DFT results

Within DFT (PBE), BaNi2PAs [P4mm] is found to have a total magnetic moment per atom of 0.09 μB/atom.

Cr10In2SnGe3 [Fmm2] was studied in DFT (PBE), where its total magnetic moment per atom equals 0.00 μB/atom.

Within optB88-vdW, Ca₃Ru₂O₇ (bilayer calcium ruthenate) [I4/mmm] is found to have a total magnetic moment per atom of 0.32 μB/atom.

ZrCrN₂ [P4/mmm] was studied in DFT (PBEsol), where its total magnetic moment per atom equals 0.71 μB/atom.

NiPtFePd [Pmmm] was studied in r²SCAN+rVV10, where its total magnetic moment per atom equals 1.26 μB/atom.

Within DFT (PBE), Zn₄Mn₃Fe [P4/mmm] (under biaxial strain of +1% in the (001) plane) is found to have a total magnetic moment per atom of 1.33 μB/atom.

NiNb2O6 [P-1] was studied in r2SCAN meta-GGA, where its total magnetic moment per atom equals 0.22 μB/atom.

FeAu7 [I4/mmm] (+1% uniaxial strain along [110]) was studied in DFT (PBEsol), where its total magnetic moment per atom equals 0.00 μB/atom.

Within PBE+U, VFeMn₄O₈ [C2/m] is found to have a total magnetic moment per atom of 0.29 μB/atom.

FePd [Pm-3m] was studied in SCAN (remark: not the ground state), where its total magnetic moment per atom equals 1.78 μB/atom. Measurements on Fe0.5Pd0.5 (alloy, Fm-3m) find a saturation moment per atom of 1.604 μB.

Within PBE+U, Ta₂CoPb₃O₉ [Cmm2] is found to have a total magnetic moment per atom of 0.20 μB/atom.

Co₃Ir [P-6m2] (+2% biaxial strain in (0001), no Poisson relaxation) was studied in DFT-LDA, where its total magnetic moment per atom equals 1.20 μB/atom.